DFT results

| Formula | Space group | Theory | Enthalpy of formation [eV atom⁻¹] | measured |
|---|---|---|---|---|
| Cu3 Li5 Mn4 O12 | C2/m | r2SCAN+U | -1.86 | - |
| Ag3 Ba3 V4 | Pmma | r2SCAN meta-GGA | -0.07 | - |
| Ni1 O1 | P63/mmc | r2SCAN meta-GGA | -1.14 | Ni1 O1 (Fm-3m): formation enthalpy = -239.7 kJ/mol (298 K, Kubaschewski thermochemical tables) |
| Cu1 La2 O12 Ti4 | Cmmm | HSE06 hybrid DFT | -3.00 | - |
| Mn1 O2 | P-31m | r2SCAN meta-GGA | -1.94 | Mn1 O2 (phase not stated): formation enthalpy = -124.5 kcal/mol (298 K, crystalline) |
| Bi1 La1 O6 Sb1 | P-1 | r2SCAN+rVV10 | -2.05 | - |
| Cl6 Cu1 Fe1 Rb2 | Fm-3m | HSE06+D3 | -1.55 | - |
| La1 O6 Ta1 Tc1 | F-43m | r2SCANh | -2.82 | - |
| Al1 Mn3 Na1 O8 | R-3m | HSE06 hybrid DFT | -1.91 | - |
| ScRhCu2 | P4 | r2SCAN meta-GGA | -0.42 | - |
| Ge1 La2 Rh3 | R-3m | DFT (PBEsol) | -0.84 | - |
| C1 O1 Zn4 | R3m | r2SCAN meta-GGA | -0.04 | - |
| B2 Cu3 Si3 | P-1 | r2SCAN meta-GGA | 0.07 | - |
| Ba1 La1 S4 Ti1 | P4/nmm | HSE06 hybrid DFT | -2.08 | - |
| O7 Si2 W2 | C2/m | HSE06 hybrid DFT | -2.06 | - |
| Ag1 Cu2 P2 | P-1 | r2SCAN+rVV10 | -0.04 | - |
| Cd6 O10 Pr2 | C2/m | r2SCAN meta-GGA | -1.71 | - |
| Fe3 Mn1 O10 P2 | P21/c | r2SCAN+U | -2.15 | - |
| Cd3 Hg1 Te5 Tl2 | Cm | r2SCAN+rVV10 | -0.38 | - |
| Cu1 In1 O1 | I4/mmm | r2SCAN meta-GGA | -0.53 | - |
| CuSiO | P1 | r2SCAN meta-GGA | -1.46 | - |
| B1 N3 Zn3 | P31c | r2SCAN meta-GGA | -0.34 | - |
| Al2 Nb1 Ti2 | Cmmm | r2SCAN meta-GGA | -0.33 | - |
| Cr2 S5 Y2 | P2/c | r2SCAN+rVV10 | -1.71 | - |